At the r2SCAN+D3(BJ) level, triclinic C₄H₅BrClN₃ (P-1, triclinic) (under an applied pressure of 1.5 GPa) shows a computed band gap of 2.47 eV.
At the PET-OMat-S (machine-learned potential) level, Pd2AuCuSn4 (P-3m1) shows a shear modulus (Hill average) of 18.99 GPa, a Young's modulus (Hill average) of 53.10 GPa, an elastic constant C11 of 98.40 GPa, an elastic constant C12 of 81.78 GPa, an elastic constant C13 of 73.29 GPa and an elastic constant C33 of 130.6 GPa.
At the DFT-PBEsol level, monoclinic MnCoNi₂B₄ (Pm, monoclinic) shows a volume of 7.8 Å³/atom.
At the DFT-r2SCAN level, orthorhombic Mo₃PtB₄ (Pmmm, orthorhombic) (+1.5% uniaxial deformation along [100]) shows a longest distance from Pt to its first shell of neighbours of 2.344 Å and a mean transverse strain of -0.534 %.
According to DFT-r2SCAN, monoclinic Sn₅S₂SeTe₂ (C2/m, monoclinic) has a mean distance from the Sn site to its 6 nearest neighbours of 3.044 Å.
At the DFT-HSE06 level, cubic perovskite FeBiO₃ (remark: not the ground state) shows a largest spin moment on one atom of 4.061 μB. Experimentally, FeBiO3 (R3c) has an ordered moment of 3.75 μB (for Fe).
At the BEEF-vdW level, monoclinic La₂NiPtO₆ (P2₁/c, monoclinic) (ferromagnetic (001) sheets with alternating magnetization) shows a largest spin moment on one atom of 1.459 μB.
At the r2SCAN+D4 level, monoclinic C₁₈H₁₅NO₂ (P2₁, monoclinic) (remark: doubtful: the cell isn't fully relaxed) shows a hole mass (harmonic mean over directions) of 4.769 m_e.
At the rev-vdW-DF2 level, antimonselite (antimony triselenide) shows a volume of 27.4 Å³/atom. In experiments on it, the volume is 27.09 Å³/atom (diffraction).
At the EAM (force field) level, tetragonal Fe₃Pt₂Pd₃ (P-4m2, tetragonal) (+3% biaxial strain parallel to (001)) shows an energy relative to the unstrained cell of 8.982 meV/atom and a mean in-plane stress, positive in tension of 3.060 GPa.
According to DFT-r2SCAN, tetragonal Sc₅PSe₄ (I4/m, tetragonal) has a volume of 20.2 Å³/atom.
According to r2SCAN+D3(BJ), monoclinic Si₂H₂Cl₄ (P2₁/c, monoclinic) has a computed band gap of 5.02 eV.